Compound & Symmetry & System & experiment & Theory & Remark & Result \\
\hline
monoclinic Nb2Te3 & C2/m & (010) surface, film thickness 5.5 Å & - & DFT-PBEsol & - & vacuum work function 4.59 eV \\
monoclinic Al2Sn4Sr3 & C2/m & (010) surface, film thickness 9.1 Å & - & DFT-r2SCAN & - & mean nearest-neighbour (NN) spacing 2.932 Å; geometric slab thickness excluding atomic radii 7.339 Å; shortest nearest-neighbor distance 2.685 Å \\
monoclinic ordered MoSi0.5Ge1.5 & Cm & (010) surface, film thickness 9.8 Å & - & vdW-DF3-opt1 & - & D(E) averaged from about 0.2 eV below to about 0.2 eV above E_F 0.565 states/eV per atom \\
3R-InSe & - & point defect Pt_In (site 2 of 2), 1/14 substitution & - & GAM & doubtful: it includes the strain energy of another functional's geometry & substitution energy E_sub 1.73 eV \\
cubic CHfN3Zr3 & Pm-3m & - & - & WC & - & D(E) averaged from about 0.4 eV below to about 0.4 eV above E_F 0.308 states/eV per atom \\
Al2Co3Mg & - & slab cut parallel to the (110) plane, approximately 8 Å thick, with In on the outermost Al sites & - & DFT-HSE06 & - & D(E) averaged from about 0.2 eV below to about 0.2 eV above E_F 0.242 states/eV per atom; spin polarization around the Fermi energy 24.23 %; largest local spin magnetic moment μ_spin 1.955 μ_B \\
TaNbCSe2 & P3m1 & sheet, 2 layers & - & MS-B86bl & doubtful & D(E) averaged from about 0.2 eV below to about 0.2 eV above E_F 0.222 states/eV per atom \\
monoclinic HKSn & P21/m & (010) surface, film thickness 6.9 Å & - & sX-LDA & - & calculated smallest valence-to-conduction band gap at the same k-point 1.799 eV \\
rhombohedral AgCu2Pt & R-3m & (11-20) surface, film thickness 6.8 Å & - & BEEF-vdW & doubtful & D(E) averaged from about 0.2 eV below to about 0.2 eV above E_F 0.443 states/eV per atom \\
Ag4Cu5 & - & slab cut parallel to the (001) plane, around 12 Å thick, {531} surface in the parent cubic setting, substitutional Al on the outermost Ag sites & - & DFT-PBEsol & - & vacuum work function 4.36 eV \\
orthorhombic Br5Fr4Rb & Immm & (100) surface, film thickness 7.7 Å & - & DFT-r2SCAN & - & EA 1.44 eV \\
trigonal Ga2Y3Zn & P-3m1 & point defect Y_Zn^0, calculated in a cell of 36 atoms & - & HSE12s & - & D(E) averaged from about 0.4 eV below to about 0.4 eV above E_F 0.580 states/eV per atom \\
MoTe2 & P63mc & sheet, 2 layers & bulk MoTe2 (P63/mmc): smallest direct gap 1.03 eV (room-temperature photoluminescence) & HISS & - & calculated smallest valence-to-conduction band gap at the same k-point 1.517 eV \\
Nb3Ru & Pm-3n & neutral C interstitial, 32-atom cell, Ru-rich & - & PET-OMat-S (machine-learned potential) & - & ΔE_f 1.15 eV \\
monoclinic ordered HfTe1.5Se2.5 & Pm & - & - & optB88-vdW & - & D(E) averaged from about 0.4 eV below to about 0.4 eV above E_F 0.190 states/eV per atom; ΔH_mix relative to HfTe4 (P4/mcc) and HfSe4 (P4/mcc) 1.774 meV atom⁻¹ \\
monoclinic MgO6Zn5 & P2 & point defect v_Zn^0 (site 2 of 3), calculated in a cell of 24 atoms & - & DFT-HSE06 & - & calculated maximum gap around the Fermi energy 1.413 eV; calculated E_LUMO − E_HOMO 0.954 eV; net spin magnetisation per cell 1.999 μ_B; largest local spin magnetic moment μ_spin 0.419 μ_B \\
rhombohedral AlInO3 & R3c & (11-20) surface, film thickness 7.7 Å & - & HISS & - & EA 3.80 eV \\
tetragonal Ag4Al3 & I4mm & point defect Ni_Al (site 3 of 3), 1/15 substitution & - & DFT-PBEsol & doubtful & D(E) averaged from about 0.4 eV below to about 0.4 eV above E_F 0.310 states/eV per atom \\
monoclinic Ag2CdS3SeSn & Cm & point defect Mg_Ag, 1/8 substitution & - & DFT-r2SCAN & - & calculated E_LUMO − E_HOMO 0.000 eV \\
monoclinic Ca2InPt2 & C2/c & - & - & DFT-PBEsol & - & Θ_D (elastic) 226.2 K \\
Ti4TaV3C4 & R3m & Zr substituting for Ti (site 2 of 2), 1 in 8 & - & vdW-DF-C09 & - & D(E) averaged from about 0.4 eV below to about 0.4 eV above E_F 0.801 states/eV per atom \\
In2SeS & Pmn21 & sheet, 3 layers & - & HSE06+D3 & - & calculated smallest valence-to-conduction band gap at the same k-point 1.817 eV \\
orthorhombic AlCs2F2H3 & Amm2 & - & - & DFT-PBEsol & - & transverse elastic wave velocity in the polycrystal 2.021 km s⁻¹; Θ_D (elastic) 246.5 K \\
Hg2ZnSe3 & P3m1 & P substituting for Se (next to 4 Hg), 1 in 12 & - & DFT-HSE06 & - & calculated maximum gap around the Fermi energy 0.301 eV; calculated E_LUMO − E_HOMO 0.000 eV \\